Na2Se3 (Cmc21) by r²SCAN -> E_f -0.8 eV per atom
Cr₃Ga (Pm3̄n) by PET-OMat-S (machine-learned potential) -> E_f 0.0 eV per atom; vs measured: formation enthalpy -47.1 kJ/mol, or -0.122 eV per atom (give or take 0.019, by high-temperature direct synthesis calorimetry)
Cd₃Hg₂S₃Se₂ (R3m) by PBE+D3(BJ) (remark: doubtful: it includes the strain energy of another functional's geometry) -> E_f -0.5 eV per atom
Ba₃O₁₂Sn₂SrZr₂ (I4mm) by WC (remark: doubtful: it includes the strain energy of another functional's geometry) -> E_f -3.0 eV per atom
normal spinel In₂MgO₄ by DFT-LDA -> E_f -2.2 eV per atom
Ge₆Ni₅Pd₃Si₂ (Pm) by optB86b-vdW (remark: doubtful: it includes the strain energy of another functional's geometry) -> E_f -0.4 eV per atom
Co₃NiSi₄ (P2₁) by GGA-PBEsol (remark: doubtful: it includes the strain energy of another functional's geometry) -> E_f -0.7 eV per atom
GaIn₃N₄ (P4̄3m) by PET-MAD-S 1.6 (machine-learned potential) -> E_f -0.2 eV per atom
AlAs₃In₅P₂Sb (P1) by r²SCAN -> E_f -0.4 eV per atom
Cr₂MoSi₆ (C222) by MACE-MPA-0 (machine-learned potential) -> E_f -0.4 eV per atom
Pb₂Se₂SnTe (Immm) by GGA-PBEsol -> E_f -0.4 eV per atom
MnNiS2 (R-3m) by PET-OMat-S (machine-learned potential) -> E_f -0.4 eV per atom
Ti4Ni4Si3Ge (Pm) by SevenNet-l3i5 (machine-learned potential) -> E_f -0.8 eV per atom
MoS₄W (Cm) by LAK (remark: doubtful: it includes the strain energy of another functional's geometry) -> E_f -0.9 eV per atom
SrPbHfTiO6 (Pmmm) by GGA-PBEsol -> E_f -2.9 eV per atom
C₂HfN₄Nb₄Zr (C2/m) by GGA-PBEsol -> E_f -1.3 eV per atom
Ir₂P (Fm3̄m) by RPBE (remark: doubtful: it includes the strain energy of another functional's geometry) -> E_f -0.3 eV per atom
BaGa₈Sr (C2/m) by GGA-PBE -> E_f -0.4 eV per atom
CoCuSn (P6₃/mmc) by GGA-PBEsol -> E_f 0.1 eV per atom
Ag₃Cu₃In₂ (Pmm2) by optB88-vdW -> E_f 0.2 eV per atom
Br₆SnZn (R3) by DFT-LDA (remark: doubtful: it includes the strain energy of another functional's geometry) -> E_f -1.0 eV per atom
Cr₄NbTa (P6₃mc) by optB88-vdW (remark: doubtful: it includes the strain energy of another functional's geometry) -> E_f 0.0 eV per atom
monoclinic Ba₂BiO₆Ta by SevenNet-l3i5 (machine-learned potential) -> E_f -2.5 eV per atom
MoSeTe (P3̄m1) by DFT-LDA (remark: doubtful: it includes the strain energy of another functional's geometry) -> E_f -0.5 eV per atom